{"compound": "Cd1 S3 Zn2", "space_group": "Cmc21", "method": "LDA", "theoretical bandgap energy [eV]": 1.52}
{"compound": "alpha-B", "space_group": "R-3m", "method": "GW (G₀W₀@PBE)", "theoretical bandgap energy [eV]": 2.05, "measured": "B (phase not stated): band gap = 1.5 eV (0 K)"}
{"compound": "C14 ZrOs2", "system": "(0001) in-plane biaxial strain of +2.4%", "method": "r²SCAN", "theoretical bandgap energy [eV]": 0.00, "measured": "unstrained ZrOs2 (P63/mmc): band gap = 0 eV (a metal, no gap)"}
{"compound": "Al5 As3 In1 P3", "space_group": "P1", "system": "+1.2% [100] uniaxial strain", "method": "PBE0@PBE", "theoretical bandgap energy [eV]": 2.75}
{"compound": "O6 Pb1 Sr1 Ti2", "space_group": "I-42m", "system": "(001) in-plane biaxial strain of +1%", "method": "GLLB-SC", "theoretical bandgap energy [eV]": 3.45, "measured": "Pb0.5Sr0.5TiO3 (alloy): optical gap = 3.55 eV (film)"}
{"compound": "O8 Pb5 Zn3", "space_group": "P4mm", "system": "at the lattice parameters of Zn3Sn5O8", "method": "HSE", "theoretical bandgap energy [eV]": 1.73}
{"compound": "ordered Si0.5Ge0.25Sn0.25", "space_group": "Pm", "system": "under biaxial strain of +4.5% in the (010) plane, other dimensions fixed", "method": "GGA-PBE", "theoretical bandgap energy [eV]": 0.00}
{"compound": "ScFe2", "space_group": "Fd-3m", "method": "WC", "theoretical bandgap energy [eV]": 0.00}
{"compound": "ScCuTi2O6", "space_group": "I-42m", "method": "r²SCAN", "theoretical bandgap energy [eV]": 0.90}
{"compound": "O4 V1 W1", "space_group": "P21/c", "system": "ferromagnetic (001) planes stacked antiferromagnetically", "method": "PBE+U", "theoretical bandgap energy [eV]": 0.00}
{"compound": "SrAl2TiO6", "space_group": "R32", "system": "at 12 GPa", "method": "optB88-vdW", "theoretical bandgap energy [eV]": 1.96}
{"compound": "Bi1 Sb3 Se1 Te5", "space_group": "Cm", "system": "(010) in-plane biaxial strain of +2.4%", "method": "HSE06@PBE", "remark": "doubtful: the gap is so narrow that the bands may be crossed or inverted", "theoretical bandgap energy [eV]": 0.05}
{"compound": "MgCl2 (magnesium chloride)", "system": "sheet", "method": "AM05", "theoretical bandgap energy [eV]": 6.31}
{"compound": "Ni2 Ru1 Si8 Ti1", "space_group": "Cmmm", "system": "pressurized to 16 GPa", "method": "revPBE", "theoretical bandgap energy [eV]": 0.00}
{"compound": "Ca3 F8 Mg1", "space_group": "Cmmm", "method": "HSE06@PBE", "theoretical bandgap energy [eV]": 8.63}
{"compound": "ordered Si1.5Ge1.5N4", "space_group": "Pm", "system": "(001) in-plane biaxial strain of -1.5%", "method": "PBE0@PBE", "theoretical bandgap energy [eV]": 5.73}
{"compound": "Al1 B1 N2", "space_group": "P3m1", "method": "MS2", "theoretical bandgap energy [eV]": 4.57}
{"compound": "ordered In0.5Ga0.5N", "space_group": "R3m", "system": "under uniaxial strain of +1% in the [0001] direction, other dimensions fixed", "method": "GGA-PBE", "theoretical bandgap energy [eV]": 0.19, "measured": "In0.5Ga0.5N (alloy, wurtzite, P63mc): band gap = 1.75 eV (film, 295 K, optical absorption)"}
{"compound": "Br3 Cl3 Cs2 Pb2", "space_group": "P-4m2", "system": "(001) in-plane biaxial strain of +3%", "method": "HSE", "theoretical bandgap energy [eV]": 2.81, "measured": "unstrained CsPbBr1.5Cl1.5 (alloy, Pnma): band gap = 2.72 eV"}
{"compound": "Bi2S3", "space_group": "R-3m", "method": "PBE0", "theoretical bandgap energy [eV]": 1.72, "measured": "Bi2S3 (Pnma): band gap = 1.3 eV (298 K)"}
{"compound": "ordered Hf0.25Zr0.75N", "space_group": "Cmmm", "system": "(010) in-plane biaxial strain of +1.6%", "method": "vdW-DF-cx", "theoretical bandgap energy [eV]": 0.00}
{"compound": "Li2P3", "space_group": "C2/m", "system": "at 6 GPa", "method": "GW (G₀W₀@PBE)", "remark": "doubtful: the step to a band edge, which was taken from another method's bands, may not hold here", "theoretical bandgap energy [eV]": 1.26}
{"compound": "Cd1 Se2 Sn1", "system": "sheet, uniaxial strain of +3% parallel to the shortest primitive vector, no Poisson relaxation", "method": "WC", "theoretical bandgap energy [eV]": 1.16}
{"compound": "As1 Ga6 N5", "space_group": "P31m", "system": "(0001) in-plane biaxial strain of -1.2%", "method": "HSE06@PBE", "theoretical bandgap energy [eV]": 2.11}